Calculated properties

moganite (SiO2) / r2SCAN meta-GGA / minimum first-shell distance around Si 1.611 Å / longest Si bond length in the first coordination shell 1.622 Å
rock-salt HfN [Fm-3m], -0.8% biaxial strain in the (001) plane / DFT (PBEsol) / density of electronic states g(E) within roughly 0.2 eV on either side of the Fermi level 0.304 states/eV per atom / average Fermi velocity 10.88 10⁵ m/s
MgC2 [I4/mmm] / HSE06@PBE / computed smallest valence-to-conduction band gap at the same k-point 4.775 eV
HfO2 [Pca21], (001) biaxial strain, ε = -1.5% / CHGNet 0.3.0 (machine-learned potential) / strain energy per atom 5.500 meV atom⁻¹ / mean biaxial stress (tension positive) -5.574 GPa
Li2SbTaO6 [R3] / DFT (PBE) / computed VBM–CBM gap 3.05 eV
Cs3NbAl2Ge3 [P-62m] / PET-OMat-S (machine-learned potential) / second-order elastic constant C44 9.12 GPa
Ta2ZrMoC2 [P3m1], on the lattice of Ta2VMoC2 / DFT (PBEsol) / density of electronic states g(E) within roughly 0.2 eV on either side of the Fermi level 0.442 states/eV per atom
Rb2TlBiCl6 [Fm-3m], at the lattice parameters of Cs2TlBiCl6 / DFT (PBEsol) / average nearest-neighbor distance ⟨dNN⟩ 2.978 Å / average of the 12 shortest interatomic distances from the Rb site 3.998 Å
berlinite (AlPO4) [P3221] / PBE+D3(BJ) / computed smallest valence-to-conduction band gap at the same k-point 5.880 eV
ScGaP2 [P3m1] / RPBE / directionally averaged hole effective mass (harmonic mean) 0.342 m_e
TiNF [F-43m] / DFT-LDA / computed smallest valence-to-conduction band gap at the same k-point 2.225 eV
gamma-AlH3, +2% [100] uniaxial strain / SevenNet-0 (machine-learned potential) / mean atomic volume 9.9 Å^3/atom; vs lab value: unstrained AlH3 (Pnnm): volume = 9.52 Å³/atom (293 K, diffraction)